Computed values

TiSnS3Se (#156) | optB88-vdW | average volume per atom 21.9 Å3/atom
ordered Mg0.2Zn0.8O (#8), ε_biax = -2.4% in the (100) plane | DFT-PBE | computed minimum vertical band gap 1.048 eV [lab value: Mg0.2Zn0.8O (alloy, Fm-3m): smallest direct gap = 4.73 eV (film, abstract says band gap)]
Ti3Co2Al2 (#12), ε_biax = +0.75% in the (001) plane | DFT-PBE | average DOS within approximately ±0.2 eV of the Fermi level 0.885 states/eV per atom
CuPt-ordered In0.5Ga0.5Sb, ε_biax = +0.75% in the (0001) plane | PET-OMat-S (machine-learned potential) | lowest zone-center optical phonon frequency (negative if imaginary) 29.29 cm⁻¹